DFT results

Calculations on BeZnSe2 (Pmc21) with DFT-PBEsol yield a calculated band gap of 2.3 eV.
With AM05, we obtain for CaIrCoSi2 (I-4m2) a cell volume per atom of 16 Å3/atom.
Calculations on Sc₂SeTe₂ (R3̄m) (applied [11̄00]–[112̄0] shear of +1.5%) with hybrid DFT (HSE06) yield a calculated band gap of 0.7 eV.
Calculations on Sc3Pd2Zn3Si (P-62m) with optB88-vdW yield a cell volume per atom of 17 Å3/atom.
With DFT-PBEsol, we obtain for Au₃Ni (I4/mmm) a cell volume per atom of 15 Å3/atom.
Calculations on PbSnRb₄As₄ (I222) with DFT (r2SCAN) yield a calculated band gap of 0.9 eV.
With HSE06+D3(BJ), we obtain for Mo₂ZrSe₈ (C2/m) a cell volume per atom of 24 Å3/atom.
With SevenNet-l3i5+D3(BJ) (machine-learned potential), we obtain for SnZr₂S₆ (C2/m) a cell volume per atom of 22 Å3/atom.
With DFT (r2SCAN), we obtain for InGa4AlSb6 (P3m1) (-1.5% uniaxial strain along [11-20]) an E(ε) − E(0) of 1.772 meV per atom and an axial stress under uniaxial loading (tensile positive) of -1.277 GPa.
Calculations on Sc₂As (P4/nmm) with DFT-PBEsol yield a cell volume per atom of 19 Å3/atom.
With r2SCAN+D4, we obtain for AuPS₂ (Pm) ((100) biaxial strain, ε = -1%) an E(ε) − E(0) of 1.780 meV per atom and a mean in-plane stress (negative in compression) of -1.304 GPa.
Calculations on Pt₃SnGe₂ (P6/mmm) with DFT (r2SCAN) yield a formation energy per atom of -0.2 eV per atom.
Calculations on HfSnSi₂O₈ (Cmmm) with DFT (r2SCAN) yield a direction-averaged hole mass m_h (harmonic mean) of 1.524 m_0, a shear modulus (VRH average) of 142.7 GPa, a Young's modulus (Voigt–Reuss–Hill average) of 362.9 GPa, a Poisson's ratio ν_H in the Hill approximation of 0.271 and a longitudinal wave velocity of the polycrystalline aggregate of 8.256 km/s.
Calculations on Cu₄PdCa (F4̄3m) with DFT-PBEsol yield a lowest ω_opt(Γ) (< 0 if imaginary) of 94.50 cm^-1.
With DFT-PBEsol, we obtain for Au₂Ba (P6/mmm) (remark: without LO-TO splitting) an ω_max(Γ) of 114 cm^-1.
Calculations on Cu₂SrBa₃O₄Se₂ (I4mm) with DFT (r2SCAN) yield a cell volume per atom of 20 Å3/atom.
With rVV10, we obtain for Sn₆SSeTe₄ (P3m1) a theoretical density of 5.835 g/cm^3, a ⟨d_NN⟩ of 3.064 Å, an a-axis length of 4.457 Å, a unit-cell parameter c of 22.07 Å and an average distance from the Sn site to its first coordination shell of 3.089 Å.
Calculations on zinc-blende CdS (F-43m) (+0.5% uniaxial strain along [001]) with DFT (r2SCAN) yield a cell volume per atom of 25 Å3/atom. As measured, unstrained CdS (F-43m) has a volume of 24.81 Å³/atom (diffraction).
Calculations on Li4CaSb2 (R-3m) with DFT-PBEsol yield a formation energy per atom of -0.8 eV per atom.
Calculations on Sn4SSe3 (R-3m) with DFT-PBEsol (remark: without LO-TO splitting) yield an ω_max(Γ) of 202 cm^-1.
Calculations on zinc telluride (F4̄3m) (applied [001]–[110] shear of +4.5%) with DFT-PBEsol (remark: doubtful) yield a static dielectric constant of 12. Experimentally, unstrained ZnTe (zincblende, F-43m) has a static permittivity of 10.4.
Calculations on 3R-gallium selenide (under uniaxial strain of +1.6% in the [112̄0] direction) with DFT (r2SCAN) yield a calculated minimum direct energy gap of 1.368 eV. Measurements on unstrained GaSe (R3m) find a band gap of 2.01 eV (295 K, photoluminescence peak).
With DFT-PBEsol, we obtain for ZnPt₃V₂ (P4/mmm) (under uniaxial strain of +0.75% in the [001] direction) a lowest ω_opt(Γ) (< 0 if imaginary) of 65.21 cm^-1.
Calculations on Sc4Al3N7 (R3m) with PET-OMat-S (machine-learned potential) (remark: without LO-TO splitting) yield an ω_max(Γ) of 710 cm^-1.
Calculations on HfCo₂Sc (Fm3̄m) with HSE03 yield a cell volume per atom of 16 Å3/atom.
Calculations on Ti₂S (P6₃/mmc) with hybrid DFT (HSE06) yield a density of electronic states g(E) within roughly 0.2 eV on either side of the Fermi level of 0.411 states/eV per atom.
Calculations on PtV₃B₄ (Pmmm) with hybrid DFT (HSE06) yield a calculated band gap of 0.0 eV.
Calculations on Nb2Ni (I4/mcm) with HSE12 yield a K_0 of 214 GPa.
With optB88-vdW, we obtain for GaInPd₂Ti₂ (P6̄m2) (remark: doubtful: it includes the strain energy of another functional's geometry) a formation energy per atom of -0.5 eV per atom.
With hybrid DFT (HSE06), we obtain for CaTlInBr4 (Cm) a cell volume per atom of 37 Å3/atom.
Calculations on Fe2CoPd2Ni (P4mm) with DFT (r2SCAN) yield a density of electronic states g(E) within roughly 0.2 eV on either side of the Fermi level of 0.846 states/eV per atom, a degree of spin polarisation around E_F of -67.98 % and a maximum local spin moment of 3.205 μ_B.
Calculations on RbAsS₂ (Cc) with SevenNet-0 (machine-learned potential) (remark: without LO-TO splitting) yield an ω_max(Γ) of 376 cm^-1.